Simulation summary

## Nb2O10TaV in P-4
PBE results
computed bandgap: 2.1 eV

## Ba2YTaO6 (barium yttrium tantalate) in Fm-3m, +2% strain applied along the [110] axis
HSE06@PBE results
computed lowest direct bandgap: 5.039 eV
experiment: unstrained Ba2YTaO6 (Fm-3m): band gap 4.6 eV (powder, diffuse reflectance)

## Al2O6SrZr in P4/mmm
HSE06@PBE results
computed lowest direct bandgap: 4.331 eV

## Zr4CN3 in R-3m, +1.2% biaxial strain in the (0001) plane
PET-OMat-S (machine-learned potential) results
ΔE vs. the undeformed cell: 4.693 meV atom⁻¹
half-trace of the in-plane stress tensor (compression negative): 5.040 GPa

## B1 yttrium nitride
PET-OMat-S (machine-learned potential) results
bulk modulus B: 154 GPa

## rocksalt scandium antimonide in Fm-3m
SevenNet-0 (machine-learned potential) results
remark: without LO-TO splitting
maximum zone-center phonon frequency (no LO-TO splitting): 135 cm^-1

## filled skutterudite Fe4LaSb12
PBE results
cell volume per atom: 23 Å³ per atom

## Al2GaInN4 in P4/mmm
HSE06@PBE results
computed lowest direct bandgap: 3.524 eV

## BaO6PbZr2 in Pmm2
PBEsol results
remark: doubtful
harmonic mean of the directional hole effective masses: 1.682 m_0

## BaGeO2, sheet, in the unit cell of PbGeO2
PBE results
electron band mass: 1.19 m_0

## Ni3PtSi4 in Pm, under biaxial strain of +1% in the (001) plane
GFN1-xTB (tight binding) results
remark: doubtful: it relaxed to a cell whose proportions differ from the given one's by over 8%
ΔE vs. the undeformed cell: 0.748 meV atom⁻¹
half-trace of the in-plane stress tensor (compression negative): 0.914 GPa

## Br3Cl3Cs2Hf in R3m, at 3 gigapascals
HSE06 results
computed bandgap: 4.3 eV